Computed values

Task: estimate the DFT-r2SCAN result for Y<sub>3</sub>C<sub>4</sub>S (space group I4/mmm).
Answer: bulk elastic modulus 99 GPa

Task: estimate the DFT-r2SCAN result for ordered Mg<sub>0.5</sub>Cd<sub>0.5</sub>Te (space group R3m).
Answer: mass per unit volume 4.71 g cm⁻³, ΔE vs. competing phases 2 meV/atom and crystal binding energy relative to isolated atoms 2.64 eV/atom

Q: What does DFT-r2SCAN give for monoclinic thorium dicarbide?
A: The ΔE<sub>f</sub> is -0.39 eV/atom.
When it is measured, the formation enthalpy is -117.2 kJ/mol (monoclinic, 298 K).

Task: estimate the DFT-HSE06 result for chalcopyrite zinc silicon arsenide.
Answer: calculated E<sub>g</sub> 1.75 eV
In experiments on it, the band gap is 1.74 eV (chalcopyrite, 298 K, pseudodirect).

Task: estimate the DFT-r2SCAN result for BiPa<sub>3</sub>N (space group Pm-3m).
Answer: average volume per atom 21.8 Å3/atom

Q: What does a learned potential, on a structure that the potential relaxed and DFT didn't give for BeSiO3 (space group Ibca)?
A: The V<sub>MLIP</sub> (MLIP-relaxed geometry, not DFT-relaxed) is 10.60 Å3/atom, the MLIP formation energy (MLIP-relaxed structure, no DFT relaxation) is -3.133 eV/atom and the ML-potential decomposition energy (negative if stable, structure relaxed by the potential and not by DFT) is 50 meV/atom.

Task: estimate the DFT-HSE06 result for HgRb<sub>4</sub>Cl<sub>6</sub> (space group Im-3m).
Answer: calculated E<sub>g</sub> (direct) 4.32 eV

Q: What does DFT-r2SCAN give for Pd<sub>3</sub>BaH<sub>6</sub> (space group P6/mmm)?
A: The calculated E<sub>g</sub> is 0.00 eV.

Q: What does r2SCAN+rVV10 give for Bi<sub>4</sub>O<sub>5</sub>Se (space group P2/c)?
A: The average volume per atom is 17.6 Å3/atom.

Task: estimate the DFT-r2SCAN result for Sc6Be3Si8 (space group P-62m).
Answer: average volume per atom 16.0 Å3/atom

Task: estimate the DFT-r2SCAN result for Ti<sub>2</sub>CS (space group P6<sub>3</sub>/mmc).
Answer: mass per unit volume 4.66 g cm⁻³, crystal binding energy relative to isolated atoms 6.41 eV/atom and electronic density of states at the Fermi level N(E<sub>F</sub>) 0.24 per eV per atom
Experiment gives it a density of 4.6 g/cm³ (polycrystal, spark plasma sintered).

Task: estimate the DFT-r2SCAN result for ZrGeSi (space group I4<sub>1</sub>/amd).
Answer: average volume per atom 17.5 Å3/atom

Q: What does r2SCAN+rVV10 give for NaMg2AlS4 (space group Cm)?
A: The ΔE<sub>f</sub> is -1.50 eV/atom.

Task: estimate the DFT-r2SCAN result for InZn<sub>4</sub>Pt<sub>6</sub>Na (space group P4/mmm).
Answer: ΔE<sub>f</sub> -0.57 eV/atom

Q: What does r2SCAN+rVV10 give for WVO<sub>4</sub> (space group I4<sub>1</sub>md)?
A: The ΔE<sub>f</sub> is -2.46 eV/atom.

Q: What does DFT-r2SCAN give for Al<sub>2</sub>RbFrF<sub>8</sub> (space group P4/mmm)?
A: The net magnetic moment μ is 0.00 μ_B/atom.

Q: What does DFT-r2SCAN give for LiAcTl2 (space group Fm-3m)?
A: The ΔE<sub>f</sub> is -0.39 eV/atom.

Task: estimate the r2SCAN+U result for Co<sub>2</sub>Cs<sub>2</sub>O<sub>5</sub> (space group Cmcm).
Answer: ΔE<sub>f</sub> -1.21 eV/atom

Q: What does DFT-r2SCAN give for hexagonal CoZrNb2S6 (space group P6322, hexagonal)?
A: The net magnetic moment μ is 0.14 μ_B/atom.

Task: estimate the DFT-HSE06 result for Lu2Te3 (space group R-3c).
Answer: calculated E<sub>g</sub> (direct) 2.00 eV

Q: What does DFT-PBE give for PtRh<sub>3</sub>Ni<sub>4</sub> (space group P-4m2)?
A: The mass per unit volume is 12.01 g cm⁻³, the ΔE vs. competing phases is 33 meV/atom, the crystal binding energy relative to isolated atoms is 5.22 eV/atom and the electronic density of states at the Fermi level N(E<sub>F</sub>) is 1.77 per eV per atom.

Q: What does r2SCAN+rVV10 give for Co3Ni2Rh (space group Amm2)?
A: The average volume per atom is 11.2 Å3/atom.

Q: What does r2SCAN+rVV10 give for Rb2TiSb2S6 (space group P-3)?
A: The net magnetic moment μ is 0.00 μ_B/atom.

Q: What does DFT-r2SCAN give for Rh<sub>2</sub>Ru<sub>2</sub>Tc<sub>3</sub>V (space group Pmm2)?
A: The net magnetic moment μ is 0.00 μ_B/atom.

Q: What does DFT-r2SCAN give for double perovskite ReYBa<sub>2</sub>O<sub>6</sub>?
A: The mass per unit volume is 7.29 g cm⁻³, the ΔE vs. competing phases is -24 meV/atom, the crystal binding energy relative to isolated atoms is 6.20 eV/atom and the electronic density of states at the Fermi level N(E<sub>F</sub>) is 0.42 per eV per atom.

Task: estimate the DFT-r2SCAN result for Pd<sub>4</sub>RhBaAs<sub>3</sub> (space group Cmcm).
Answer: ΔE<sub>f</sub> -0.68 eV/atom

Q: What does DFT-PBE give for ScMg2NiAl2 (space group Cmcm)?
A: The mass per unit volume is 3.12 g cm⁻³, the ΔE vs. competing phases is 61 meV/atom, the crystal binding energy relative to isolated atoms is 3.50 eV/atom and the electronic density of states at the Fermi level N(E<sub>F</sub>) is 0.39 per eV per atom.

Q: What does the Hubbard-I limit (on PBEsol, with multiplets scaled to measurement) give for europium borate (space group P2<sub>1</sub>2<sub>1</sub>2<sub>1</sub>)?
A: The mean lanthanide oxidation state in the Hubbard-I limit is 3 and the energy to transfer an electron from the filled bands into the 4f shell is 3.0 eV.

Q: What does HSE06+D3 give for CsLa2I5 (space group I4/mcm)?
A: The calculated E<sub>g</sub> (direct) is 0.80 eV, the mass per unit volume is 5.86 g cm⁻³ and the ΔE vs. competing phases is 34 meV/atom.

Q: What does optB86b-vdW give for YLu<sub>3</sub>TeSe<sub>5</sub> (space group P1)?
A: The ΔE<sub>f</sub> is -1.77 eV/atom.

Task: estimate the DFT-r2SCAN result for PtIrKAs<sub>2</sub> (space group I-4m2) (non-spin-polarized).
Answer: shear modulus 33 GPa and elastic modulus (E) 82 GPa

Q: What does DFT-HSE06 give for K2Ti(BO3)2 (space group R-3m)?
A: The bulk modulus calculated with the HSE06 hybrid functional is 83 GPa, the shear modulus (HSE06) is 47 GPa and the Young's modulus calculated with HSE06 is 118 GPa.